Formula & Space group & System & expt. & Theory & Calculated E_gap [eV] \\
\hline
monoclinic magnesium cadmium chloride MgCdCl₂ & C2/m, No. 12 & - & - & HSE06 & 0.43 \\
hexagonal barium arsenide Ba₅As₃ & P6₃/mcm, No. 193 & +4.5% biaxial (0001) strain at constant perpendicular cell length & - & HSE06 & 0.00 \\
monoclinic ZrPbSi₂O₇ & C2, No. 5 & - & - & evGW0@PBEsol & 5.48 \\
tetragonal Cd₃BN₃ & P4/mmm, No. 123 & - & - & WC & 0.00 \\
tetragonal Mg-Y compound Mg₅Y₃ & I4/mmm, No. 139 & - & - & PBEsol & 0.00 \\
trigonal Pb₃Cl₄Br₂ & P3̄m1, No. 164 & - & - & CAM-B3LYP & 6.64 \\
tetragonal Lu-Pd-Al compound LuPd₅Al₂ & I4/mmm, No. 139 & using the NpPd₅Al₂ cell parameters & - & r2SCAN & 0.00 \\
triclinic scandium indium gallium nitride Sc₂InGa₂N₅ & P1̄, No. 2 & - & - & HSE06 & 2.98 \\
B₂O₃-I & - & P31 starting geometry & band gap 9.0 eV (α, hexagonal) & TPSS & 6.73 \\
YHfPt6 & P4/mmm & - & - & HISS & 0.00 \\
Rh5Cu3 & Cmmm & on the lattice of Pt5Cu3 & - & r2SCAN & 0.00 \\
trigonal In-Cu compound In₂Cu & P3̄m1, No. 164 & - & - & WC & 0.00 \\
CH4P2Se & P21212 & at 0.5 GPa & - & BEEF-vdW & 0.94 \\
monoclinic Ni-Fe-Co-Pd compound Ni₂Fe₂Co₂Pd & Pm, No. 6 & Pm ordered phase, 46% dissimilar pairs & - & HSEsol & 0.00 \\
tetragonal magnesium nickel oxide MgNi₂O₄ & I4₁/a, No. 88 & AFM stacking of FM (110) layers & - & LDA & 0.00 \\
rhombohedral Al₆GaP₄As₃ & R3m, No. 160 & - & - & vdW-DF-C09 & 1.34 \\
triclinic Al₂Sc₂Li₄Se₃S₅ & P1, No. 1 & - & - & HSE06 & 3.85 \\
FeCl2F6 & R-3 & - & - & rev-vdW-DF2 & 0.00 \\
orthorhombic Ti-Mo-Al compound Ti₂MoAl₃ & Cmmm, No. 65 & - & - & vdW-DF-cx & 0.00 \\
cubic Hf-Pt-Al compound HfPt₂Al & Fm3̄m, No. 225 & - & - & HSE12s & 0.00 \\
weberite-type La3TaO7 & Cmcm & - & band gap 4.6 eV (orthorhombic weberite) & N12-SX & 5.11 \\
monoclinic Fe-Pt-Ni compound Fe₃Pt₂Ni & C2/m, No. 12 & 9 GPa & - & PBEsol+DMFT & 0.00 \\
rhombohedral indium gallium aluminum arsenide InGa₃Al₃As₇ & R3m, No. 160 & using the InGa₃Al₃P₇ cell parameters & - & r2SCAN+D3(BJ)-ATM+SOC & 1.00 \\
monoclinic C₂N₂O₆S₂ & C2/c, No. 15 & - & - & HSE06+D3 & 5.36 \\
monoclinic In₂Si₂O₇ & P2₁/c, No. 14 & using the Y₂Si₂O₇ cell parameters & - & vdW-DF-cx & 1.98 \\
B19 IrW & Pmma, No. 51 & under +3.38% shear between [001] and [100] & - & r2SCAN & 0.00 \\
orthorhombic Al₂Ga₅InP₂As₆ & Fmm2, No. 42 & (001) plane strained biaxially by -4.5% & - & HSE06 & 1.49 \\
tetragonal scandium chromium oxide ScCrO₄ & I4₁/amd, No. 141 & spin polarization neglected & - & LDA & 0.00 \\
rhombohedral lead zinc sulfide Pb₄Zn₃S₇ & R3m, No. 160 & - & - & PBEsol & 0.00 \\
hexagonal GeI₂ & P6₃mc, No. 186 & - & GeI2 (P-3m1): band gap 2.59 eV (optical measurement) & r2SCAN+rVV10 & 2.19 \\
MgSc4Al5 & P4/mmm & +1.5% biaxial strain in the (001) plane & - & PBEsol & 0.00 \\
CS2 & Cmce & +4.5% biaxial strain in the (010) plane & - & rVV10 & 2.77 \\